First-principles data

According to PET-MAD-S 1.6 (machine-learned potential), InYZn in P-62m has a cell volume per atom of 22.2 A^3/atom. At the r2SCAN meta-GGA level, In4NPAs2 in P3m1 (at 2 GPa) shows a ΔV/V of -2.697 %. According to r2SCAN meta-GGA, Ca$_{2}$ZnGe in Fm$\bar{3}$m, cubic has a cell volume per atom of 23.9 A^3/atom. At the PET-MAD-S 1.6 (machine-learned potential) level, In4As3Sb in R3m shows a formation energy from the elements of -0.33 eV/atom. According to HSE06+D3, C9H8BrNO2 in P-1 has a calculated E$_{g}$ (direct) of 2.961 eV and a hole effective mass (harmonic mean over directions) of 2.191 m0. According to r2SCAN meta-GGA, La$_{2}$Ir$_{3}$NiP$_{4}$ in P$\bar{4}$m2, tetragonal has an a of 4.219 Å, a lattice parameter c of 9.467 Å and a theoretical density of 10.22 g/cm^3. According to DFT (PBEsol), CsPo in Pbam, orthorhombic (under biaxial strain of +2% in the (001) plane) has a cell volume per atom of 45.8 A^3/atom. According to r2SCAN+D3(BJ), TaPt$_{4}$Se$_{8}$Te$_{2}$ in P3m1, trigonal has a formation energy from the elements of -0.46 eV/atom. According to r2SCAN meta-GGA, ZrSiC$_{2}$ in P3m1, trigonal (under biaxial strain of -1.5% in the (0001) plane) has an electron effective mass of 0.32 m0. At the DFT (PBEsol) level, MgPbSSe in R3m (remark: doubtful) shows an ε$_{∞}$ (isotropic average) of 10.11 and a polarization-averaged long-wavelength refractive index of 3.180. At the DFT (PBEsol) level, Au3Ni4 in C2/m shows a N(E) within ~0.2 eV of E$_{F}$ of 1.528 states/eV per atom, an electron spin polarization in an energy window around E$_{F}$ of -69.14 % and a highest spin moment of any atom of 0.441 Bohr magnetons. According to DFT (PBEsol), HgAlBSnO$_{6}$ in R3, rhombohedral has a cell volume per atom of 11.8 A^3/atom. At the Stillinger-Weber (force field) level, Hg$_{5}$ZnS$_{2}$Te$_{4}$ in P3m1, trigonal (-1% uniaxial deformation along [1$\bar{1}$00]) shows an E$_{strain}$ of 0.408 meV per atom and a uniaxial stress (+ tensile, − compressive) of -0.432 GPa. At the DFT (PBEsol) level, Rh4CoSi2 in R-3m (spins parallel) shows a cell volume per atom of 13.2 A^3/atom. According to HSEsol, NiWO$_{4}$ in P2/c, monoclinic has a highest spin moment of any atom of 1.718 Bohr magnetons. In experiments on it, the ordered moment is 2.25 μB (single crystal, for Ni, single-crystal neutron diffraction). At the r2SCAN meta-GGA level, PbB2ZrO6 in R-3 (at 12 GPa) shows a cell volume per atom of 11.3 A^3/atom. According to EAM (force field), WTa$_{5}$Ag$_{2}$ in P$\bar{4}$m2, tetragonal has a cell volume per atom of 18.3 A^3/atom. According to mBEEF, MoIrSi in Pnma, orthorhombic has a N(E) within ~0.4 eV of E$_{F}$ of 0.687 states/eV per atom. At the DFT (PBEsol) level, Ga5Te6 in C2/m shows a N(E) within ~0.4 eV of E$_{F}$ of 0.324 states/eV per atom, a Voigt–Reuss–Hill shear modulus of 26.85 GPa, a Young's modulus (Voigt–Reuss–Hill average) of 68.25 GPa, a ν (Hill average) of 0.271, a longitudinal sound speed in the polycrystalline material of 3.592 km/s and a transverse elastic wave velocity in the polycrystal of 2.013 km/s. According to DFT (PBEsol), VFeCo$_{6}$ in P$\bar{6}$m2, hexagonal (remark: doubtful) has a formation energy from the elements of -0.04 eV/atom. According to DFT (PBEsol), YPdGa in P$\bar{6}$2m, hexagonal (under biaxial strain of -2.4% in the (0001) plane, other dimensions fixed) has a calculated bandgap energy of 0.00 eV. According to PBE0@PBE, GeSi$_{2}$O$_{6}$ in C222, orthorhombic has a calculated bandgap energy of 7.43 eV. At the DFT (PBEsol) level, TiPt$_{3}$ in Pmmn, orthorhombic shows a cell volume per atom of 14.8 A^3/atom. Experimentally, TiPt3 (P-3m1) has a volume of 14.61 Å³/atom (diffraction). According to DFT (PBEsol), MnIr$_{3}$Ga$_{4}$ in Im$\bar{3}$m, cubic (remark: not the ground state) has a formation energy from the elements of -0.31 eV/atom.